How well do first-principles methods describe CaFe3Si2O8(OH) (P21/c)?

Volume
- calculated, r2SCAN+U: 10.53 Å³/atom
- experiment: 10.42 Å³/atom (138 K, diffraction)

Density
- calculated, r2SCAN+U: 4.03 g/cm³
- experiment: 4 g/cm³ (ilvaite, specific gravity)
- experiment: 4.1 g/cm³ (ilvaite, specific gravity of mineral)
- experiment: 4.05 g/cm³ (ilvaite, monoclinic, calculated from X-ray cell)